First-principles data

In2GaAlO6 (space group P-6m2), neutral O vacancy (next to 1 Al), 30-atom cell
functional: HSE06@PBE
theoretical largest energy gap near the Fermi level: 1.713 eV
theoretical E_LUMO − E_HOMO: 0.991 eV

ordered PbS0.5Se0.5 (space group No. 129)
functional: PW91
theoretical bandgap energy: 0.2 eV
observed: PbS0.5Se0.5 (alloy, Fm-3m): band gap 0.33 eV (300 K)